| compound | symmetry | case | method | remark | volume [Å³ per atom] | experimental value |
|---|---|---|---|---|---|---|
| In<sub>4</sub>AlP<sub>3</sub>Sb<sub>2</sub> | R3m | - | PET-OMat-S (machine-learned potential) | - | 29.0 | - |
| CuAlCr<sub>4</sub>S<sub>8</sub> | F-43m | - | MACE-MPA-0 (machine-learned potential) | - | 17.6 | - |
| Cu<sub>3</sub>V<sub>2</sub>Sb<sub>4</sub> | P6<sub>3</sub>/mmc | uniaxial strain ∥ [1-100]: -0.75% | RPBE | - | 19.7 | - |
| Co<sub>2</sub>HfSi<sub>2</sub> | I4/mmm | - | PET-OMat-S (machine-learned potential) | - | 13.4 | - |
| Al<sub>8</sub>PAs<sub>6</sub>Sb | Pmm2 | - | PET-OMAD-S (machine-learned potential) | - | 23.3 | - |
| Sr<sub>2</sub>InTaO<sub>6</sub> | Fm-3m | - | DFT-PBEsol | - | 13.6 | volume = 13.84 Å³/atom (diffraction) |
| NbWO<sub>4</sub> | Cmmm | - | DFT-PBE | - | 11.6 | - |
| rhombohedral potassium niobate | - | uniaxial strain ∥ [11-20]: -2.4% | DFT-PBE | - | 13.4 | unstrained KNbO3 (P4mm): volume = 12.98 Å³/atom (diffraction) |
| ScAl<sub>2</sub>N<sub>3</sub> | Cm | - | DFT-PBE | - | 11.8 | - |
| KMgSb | P4/nmm | -4.5% biaxial strain parallel to (001) | PET-MAD-S 1.6 (machine-learned potential) | - | 29.9 | unstrained KMgSb (P4/nmm): volume = 31.65 Å³/atom (diffraction) |
| KLaTi<sub>2</sub>O<sub>6</sub> | Amm2 | at p = 8 GPa | MACE-MPA-0 (machine-learned potential) | - | 11.7 | - |
| HfPtPd<sub>2</sub>Ge<sub>2</sub> | P2/m | - | DFT-PBE | - | 16.6 | - |
| Ti<sub>3</sub>Pt<sub>3</sub>GeSi<sub>2</sub> | P-62m | - | r²SCAN+rVV10 | - | 15.1 | - |
| GeSc<sub>2</sub>Se<sub>2</sub>Te<sub>2</sub> | Imm2 | at p = 3 GPa | MACE-MPA-0 (machine-learned potential) | - | 25.3 | - |
| Ge2GaSb3Te4Se4 | Cm | - | DFT-PBEsol | - | 27.5 | - |
| wurtzite BeTe | P63mc | - | SCAN | - | 22.4 | - |
| SnSi<sub>3</sub>C<sub>2</sub>Ge<sub>2</sub> | Pm | - | rev-vdW-DF2 | - | 16.3 | - |
| Zr<sub>2</sub>SnGeO<sub>8</sub> | I-42m | - | DFT (r2SCAN) | - | 10.9 | - |
| strontium lanthanum gallate | I4mm | -1.5% biaxial strain parallel to (100) | DFT-PBE | - | 13.5 | - |
| InGa<sub>2</sub>BN<sub>4</sub> | Cm | - | PBE+D3(BJ) | - | 10.9 | - |
| rock-salt aluminum nitride | - | -1% biaxial strain parallel to (111) | MEAM (force field) | - | 8.4 | unstrained AlN (P63mc): volume = 10.43 Å³/atom (diffraction) |
| YScAlN3 | Amm2 | at 8 GPa | DFT-PBEsol | - | 11.2 | - |
| GeSi<sub>2</sub>N<sub>4</sub> | P2<sub>1</sub>/m | +2% biaxial strain parallel to (001) | DFT (LDA) | - | 11.1 | - |
| VHfZrNbO8 | I-4 | at 3 GPa | DFT-PBEsol | - | 10.5 | - |
| Mo<sub>4</sub>S<sub>7</sub>Se | Pm | -4.5% biaxial strain parallel to (001) | GFN1-xTB (tight binding) | doubtful: it relaxed to a cell whose proportions differ from the given one's by over 8% | 16.8 | - |
| niobium carbide | P6<sub>3</sub>/mmc | - | DFT-PBE | - | 11.9 | NbC (Fm-3m): volume = 11.16 Å³/atom (diffraction) |
| LuZrNO<sub>2</sub> | Pmma | - | MACE-MPA-0 (machine-learned potential) | - | 14.1 | - |
| AlCu | P-6m2 | uniaxial strain ∥ [1-100]: +1% | DFT-PBEsol | - | 13.3 | unstrained AlCu (C2/m): volume = 14.03 Å³/atom (diffraction) |
| Ca<sub>2</sub>Mg<sub>4</sub>SbBi<sub>3</sub> | P3m1 | - | PET-OMAD-S (machine-learned potential) | - | 29.0 | - |
| perovskite-type RbNbO3 | Amm2 | - | DFT-PBEsol | - | 13.4 | volume = 13.63 Å³/atom (300 K, diffraction) |
| mercury sulfide | P6<sub>3</sub>mc | - | DFT (LDA) | - | 24.8 | HgS (F-43m): volume = 25.05 Å³/atom (diffraction) |
| WMo<sub>3</sub>S<sub>8</sub> | Pmm2 | -2% biaxial strain parallel to (010) | PBE+D3(BJ) | - | 16.7 | - |